Simulation summary

Ga4S7Sn (Pmn21, no. 31)
functional: G0W0@HSE06
least direct gap by G0W0 from HSE06: 4.19 eV
excess of the least direct gap over the band gap by G0W0 from HSE06: 0.08 eV
expt.: Ga4S7Sn (Pc): band gap 3.1 eV